Computed values

## Ba2LuAgO4 in P4/mmm
DFT-r2SCAN results
remark: without LO-TO splitting
highest optical phonon frequency at Γ: 636 cm⁻¹

## Rh₂CuSn in Fm3̄m, #225, on the lattice of Rh2CuGe
DFT-PBEsol results
remark: without LO-TO splitting
highest optical phonon frequency at Γ: 268 cm⁻¹

## AgCuZnSiS4 in I-4
DFT-HSE06 results
remark: without LO-TO splitting
highest optical phonon frequency at Γ: 511 cm⁻¹

## Y₂RuNi in P4/mmm, #123
HSE12 results
remark: without LO-TO splitting
highest optical phonon frequency at Γ: 229 cm⁻¹

## HfNb₅Pd₂ in Immm, #71, -2% biaxial strain in the (100) plane
DFT-PBEsol results
remark: without LO-TO splitting
highest optical phonon frequency at Γ: 235 cm⁻¹

## AgPbSeF in P4/nmm, #129, -1% biaxial strain in the (001) plane
N12 results
remark: without LO-TO splitting
highest optical phonon frequency at Γ: 246 cm⁻¹

## chalcopyrite CGSe, +0.8% uniaxial strain along [100]
DFT-PBEsol results
remark: without LO-TO splitting
highest optical phonon frequency at Γ: 243 cm⁻¹
expt.: unstrained CuGaSe2 (I-42d): highest zone-centre phonon 257 cm⁻¹ (polarised infrared reflectivity)

## Ti₂ZnGe₃ in Amm2, #38, +2% biaxial strain in the (100) plane, other dimensions held
PET-OMAD-S (machine-learned potential) results
remark: without LO-TO splitting
highest optical phonon frequency at Γ: 290 cm⁻¹